Simulation summary

CoB [Pnma], (010) biaxial strain, ε = -3% / DFT-PBEsol / volume: 7 Å³ per atom; vs lab value: unstrained CoB (Pnma): volume = 7.86 Å³/atom (diffraction)
InGa3As2Sb2 [Amm2], under 2 GPa pressure / DFT-HSE06 / calculated smallest direct gap: 0.363 eV
BaEu4Cd [P4/mmm] / DFT-PBEsol / minimum optical phonon frequency ω_min at the Γ point (imaginary modes negative): 37.07 cm^-1
CMo2 [P-3m1] / PET-OMAD-S (machine-learned potential) / volume: 12 Å³ per atom
MgZn3O4 [Amm2] / PBEsol+D3(BJ) / volume: 12 Å³ per atom
TaNb2Rh3 [P4/mmm] / v2-sregTM / calculated Eg: 0.0 eV
IrGa2 [P-62m] / SG4 / calculated Eg: 0.0 eV
W3Ni2 [C2/m] / TM (remark: doubtful: it includes the strain energy of another functional's geometry) / formation enthalpy: 0.1 eV/atom
Cd3MgSe3Te [P3m1] / r2SCAN-L / average electron effective mass: 0.12 m_e
GaAl3N4 [Cm] / DFT-PBEsol / calculated Eg: 3.5 eV; vs lab value: Al0.75Ga0.25N (alloy, wurtzite, P63mc): band gap = 5.25 eV (film, 300 K, deep-UV photoluminescence)
ZrTe [P4/nmm] / DFT-HSE06 / volume: 25 Å³ per atom; vs lab value: ZrTe (P-6m2): volume = 23.68 Å³/atom (diffraction)
Rb2PBr5 [I4mm] / DFT-r2SCAN / formation enthalpy: -1.3 eV/atom
Zr2CuGe [P4/mmm], on the lattice of Ti2CuGe / DFT-r2SCAN / minimum optical phonon frequency ω_min at the Γ point (imaginary modes negative): 112.0 cm^-1
Sn2PbGeSe8 [P2/m] / rVV10 (remark: doubtful: the cell and its end members may not have kept one structure) / ΔH_mix relative to Sn3GeSe8 (P2/m) and Pb3GeSe8 (P2/m): 21.52 meV/atom
GaAlO3 [R3m], under 1.5 GPa pressure / r2SCAN+D3(BJ) / minimum optical phonon frequency ω_min at the Γ point (imaginary modes negative): 149.7 cm^-1 / average lattice thermal conductivity at room temperature: 6.618 W/m·K / basal-plane (⊥ c) lattice thermal conductivity at room temperature: 6.281 W/m·K / c-axis lattice thermal conductivity at room temperature: 7.292 W/m·K / average lattice thermal conductivity of the isotopically pure crystal at room temperature: 6.638 W/m·K
Ta2TiN3 [Cm] / DFT-HSE06 / calculated Eg: 0.0 eV
Hf2W3 [R-3m] / DFT-HSE06 / minimum optical phonon frequency ω_min at the Γ point (imaginary modes negative): 120.1 cm^-1
La2Au3Ag [Pmm2] / DFT-r2SCAN / formation enthalpy: -0.8 eV/atom
delafossite CuAlO2 [R-3m] / DFT (LDA) / calculated Eg: 2.0 eV
MgSnS2 [P3m1] / PBEsol+SOC / average electron effective mass: 0.36 m_e
YCoSi2 [Cmcm] / DFT-PBEsol / calculated Eg: 0.0 eV
SiGe [Pmma] / LAK / calculated smallest direct gap: 1.147 eV
AgBO2 [C2/m] / N12 / harmonic average of the effective mass of holes over crystal directions: 1.988 m_e
AuSn [Pm-3m] / LAK (remark: doubtful: it includes the strain energy of another functional's geometry) / structural energy difference relative to the P63/mmc form: 180.7 meV/atom
NiAs-type BaO [P63/mmc] / DFT-PBEsol / K0: 77 GPa; vs lab value: BaO (Fm-3m): bulk modulus = 75.4 GPa
MgCdIn [F-43m] / vdW-DF-cx / N(E) within ~0.4 eV of EF: 0.374 states/eV per atom
CdMnTe2 [Pmm2] / DFT (LDA) (remark: not the ground state; doubtful: it includes the strain energy of another functional's geometry) / formation enthalpy: 0.1 eV/atom
α-BeSO4, under 4.5 GPa pressure / DFT-PBEsol (remark: without LO-TO splitting) / highest-frequency Γ mode without LO–TO splitting: 1124 cm^-1
RuCuGaAl [F-43m], constrained to the RuPdGaAl lattice / OFR2 / calculated Eg: 0.0 eV
SnSi3 [Imm2], uniaxial [001] strain of +1.6% / CHGNet 0.3.0 (machine-learned potential) / volume: 24 Å³ per atom
Mg6Se5O [P31m] / DFT-HSE06 / average electron effective mass: 0.23 m_e
TaTiN2 [Cmc21] / AM05 / N(E) within ~0.2 eV of EF: 0.600 states/eV per atom